Calculated properties

PBE0 predicts that K<sub>2</sub>TiCl<sub>2</sub>I<sub>4</sub> (space group #12) (keeping the K<sub>2</sub>HfCl<sub>2</sub>I<sub>4</sub> lattice) has a theoretical smallest direct gap of 2.615 eV.

DD-RSH-CAM gives TaTl<sub>3</sub>S<sub>4</sub> (space group I-43m) a theoretical smallest direct gap of 3.359 eV. Experiment gives TaTl3S4 (I-43m) a band gap of 2.7 eV (optical absorption edge).